Calculations on neutral interstitial magnesium in MgZnSSe (No. 156) (48 atoms per supercell) with PBEsol yield a largest displacement magnitude among host-lattice atoms of 2.622 angstrom.

With rev-vdW-DF2, we obtain for a (0001) film of Si$_{3}$N$_{4}$ (approximately 7 Å thick) a valence band maximum below the vacuum level of 5.91 eV.

Calculations on a neutral P vacancy in InBPSb (R3m) (28-atom cell) with r²SCAN yield a M$_{tot}$ per cell of 1 μB and a highest spin moment of any atom of 0.305 μB.

With PBE, we obtain for Pd(111) surface (No. 225) (t$_{film}$ = 13.4 Å) a surface energy per unit area of 1.40 J m⁻². As measured, Pd (fcc, Fm-3m) has a mean surface energy of 2.1 J/m².

Calculations on C49 TiSi$_{2}$(100) surface (No. 63) (t$_{film}$ = 5.3 Å) with r²SCAN yield a surface energy per unit area of 2.22 J m⁻².

With PBEsol, we obtain for MgCdZn$_{2}$S$_{4}$(11$\bar{2}$0) surface (No. 160) (t$_{film}$ = 7.8 Å) a calculated E$_{g}$^dir of 2.375 eV.

Calculations on TaNb$_{4}$N$_{5}$ (No. 187) with PBE yield a lattice parameter along the a axis of 2.958 angstrom and a c-axis lattice parameter of 14.43 angstrom.

Calculations on a sheet of Al$_{2}$SeS (No. 160) (1-layer-thick film) with LDA yield a calculated band gap E$_{g}$ of 1.98 eV.

Calculations on massicot (PbO) with PBE+D3(BJ) yield a V/N of 19.4 Å³/atom. Measurements on it find a volume of 19.08 Å³/atom (diffraction).

Calculations on Al$_{2}$NP(11$\bar{2}$0) surface (No. 166) (t$_{film}$ = 4.7 Å) with PBEsol yield a DOS within ~0.2 eV of E$_{F}$ of 0.316 states/eV per atom.

With MACE-MPA-0 (machine-learned potential), we obtain for Ba$_{2}$PbO$_{4}$ (No. 55) a V/N of 18.5 Å³/atom. In experiments on Ba2PbO4 (I4/mmm), the volume is 17.53 Å³/atom (diffraction).

With r²SCAN, we obtain for Ni substituting for Co (site 3 of 4) in Ti2NbCo9 (Cmmm) (5.56% Ni) a DOS within ~0.4 eV of E$_{F}$ of 1.034 states/eV per atom.

Calculations on Cd4SeS3 (P-43m) with PBE yield a bulk modulus K of 52 GPa.

With PBE, we obtain for a neutral indium vacancy (3-fold site) in In$_{2}$CTe (No. 160) (28 atoms per supercell) an average outward movement of the atoms coordinating the defect site of 0.543 angstrom and a largest displacement magnitude among host-lattice atoms of 0.543 angstrom.

With r²SCAN, we obtain for CuP$_{2}$(110) surface (No. 14) (t$_{film}$ = 7.1 Å) a WF of 4.68 eV.

Calculations on the (100) surface of ZrBrCl (P4/nmm) (7.0 Å film) with PBE yield a surface energy per unit area of 0.06 J m⁻².

With PBEsol, we obtain for In$_{2}$GaSb$_{2}$As(010) surface (No. 8) (t$_{film}$ = 4.5 Å) (remark: doubtful: it includes the strain energy of another functional's geometry) a surface energy per unit area of 0.44 J m⁻².

With LDA, we obtain for an arsenic-for-sulfur substitution (site 4 of 5) in a sheet of Nb$_{2}$W$_{2}$MoS$_{10}$ (1 of 20 replaced) a WF of 6.07 eV.

Calculations on Al4AsP2Sb (Amm2) with PET-MAD-S 1.6 (machine-learned potential) yield an isotropic aggregate V$_{P}$ of 6.008 km/s, a transverse elastic wave velocity in the polycrystal of 3.423 km/s and a Debye temperature from elastic constants of 397.0 K.

With PBE, we obtain for a neutral Ir vacancy in IrSi (P213) (32-atom cell) a calculated energy gap between occupied and unoccupied states of 0.000 eV.

Calculations on In5NP3As (Imm2) with r2SCAN+D3(BJ) yield a calculated band gap E$_{g}$ of 0.25 eV.

With PET-MAD-S 1.6 (machine-learned potential), we obtain for half-Heusler TiNiSi(110) surface (t$_{film}$ = 5.9 Å) a surface energy per unit area of 2.54 J m⁻².

With PBEsol, we obtain for the (10-10) surface of hexagonal-diamond Ge (P63/mmc) (13.8 Å film, hydrogen-capped) a valence band maximum below the vacuum level of 4.16 eV.

With HSE06, we obtain for a copper-for-zinc substitution in wurtzite ZnSe (No. 186) (biaxial ε$_{∥}$ = +2% on (0001), 8.33% Cu) (remark: doubtful) a M$_{tot}$ per cell of 0.500 μB and a highest spin moment of any atom of 0.121 μB.